Formula	Space group	Case	experiment	Functional	Remark	Maximum zone-center phonon frequency (no LO-TO splitting) [cm^-1]
SiSn	Imm2	-	-	PET-OMAD-S (machine-learned potential)	without LO-TO splitting	412
B3 BeTe	-	2 GPa	BeTe (F-43m): highest zone-centre phonon 461 cm⁻¹ (film, Raman scattering)	GGA-PBEsol	without LO-TO splitting	497
Nb₂Si₂C₃	I4/mmm, no. 139	-	-	r²SCAN	without LO-TO splitting	718
alpha-Sn	Fd3̄m, no. 227	+1% (001) biaxial strain	Sn (alpha (diamond cubic), Fd-3m): highest zone-centre phonon 196.7 cm⁻¹ (film, 300 K, Raman mapping)	PET-OMAD-S (machine-learned potential)	without LO-TO splitting	180
γ-TiAl	-	-1.5% (001) biaxial strain	-	EAM (force field)	without LO-TO splitting	415
B6P	R-3m	-	-	GGA-PBEsol	without LO-TO splitting	1055
Cu₂HgI₄	P4̄2m, no. 111	-	-	GGA-PBEsol	without LO-TO splitting	150
GaB2P3	P3m1	-	-	PET-MAD-S 1.6 (machine-learned potential)	without LO-TO splitting	758
Cd₂HgSeTe₂	I4̄m2, no. 119	-	-	Stillinger-Weber (force field)	without LO-TO splitting	239
OsO2	P42/mnm	-	highest zone-centre phonon 726 cm⁻¹ (single crystal, polarized Raman)	GGA-PBEsol	without LO-TO splitting	741
hexagonal close-packed Lu	-	-	-	GGA-PBEsol	without LO-TO splitting	127
GeSSe	P3m1, no. 156	-	-	PBE+D3(BJ)	without LO-TO splitting	347
W₄Al₂CN	P3̄m1, no. 164	-	-	PET-MAD-S 1.6 (machine-learned potential)	without LO-TO splitting	705
NaCl-type BaS	-	-	highest zone-centre phonon 150 cm⁻¹ (infrared reflection TO mode)	LDA	without LO-TO splitting	154
ordered In₀.₅Al₀.₅P	P3m1, no. 156	-	-	GGA-PBEsol	without LO-TO splitting	411
LaIr2Si2	I4/mmm	-	-	GGA-PBEsol	without LO-TO splitting	415
delafossite CuInO₂	-	1.5 GPa	CuInO2 (3-layer polytype, R-3m) at ambient pressure: highest zone-centre phonon 678 cm⁻¹ (powder, Raman)	GGA-PBE	without LO-TO splitting	636
ThCr2Si2-type SrCo₂Si₂	-	-	-	GGA-PBEsol	without LO-TO splitting	400
In₂NP	P4̄m2, no. 115	-	-	GGA-PBEsol	without LO-TO splitting	431
GaYN₂	P4̄m2, no. 115	-	-	GGA-PBE	without LO-TO splitting	592
chalcopyrite AgGaS2	I-42d	-	highest zone-centre phonon 368 cm⁻¹ (a transverse E mode)	GGA-PBEsol	without LO-TO splitting	350
CaCd₂Sb₂	P3̄m1, no. 164	-	-	GGA-PBEsol	without LO-TO splitting	165
Hf₃WAl₂C₂	P3m1, no. 156	-	-	r²SCAN	without LO-TO splitting	628
SrGaGeH	P3m1	-	-	GGA-PBEsol	without LO-TO splitting	1129
ZrN	Fm-3m	on the lattice of ZrC	-	r²SCAN	without LO-TO splitting	410
ZrHfCN	P4/mmm	-	-	r²SCAN	without LO-TO splitting	542
half-Heusler LiCdP	F4̄3m, no. 216	-	-	GGA-PBEsol	without LO-TO splitting	304
LiMgAs	F4̄3m, no. 216	-	-	GGA-PBEsol	without LO-TO splitting	326
Mo₂CSi	P6̄m2, no. 187	-	-	SevenNet-l3i5 (machine-learned potential)	without LO-TO splitting	463
CoTe	P6₃/mmc, no. 194	-	-	GGA-PBE	without LO-TO splitting	206
wurtzite CuI	-	-	CuI (zinc blende (gamma), F-43m): highest zone-centre phonon 133.3 cm⁻¹ (single crystal, 10 K, first-order Raman scattering)	PET-OMAD-S (machine-learned potential)	without LO-TO splitting	156
In₂AlN₃	P3̄m1, no. 164	strained +1.5% in shear between [0001] and [112̄0]	-	GGA-PBEsol	without LO-TO splitting	606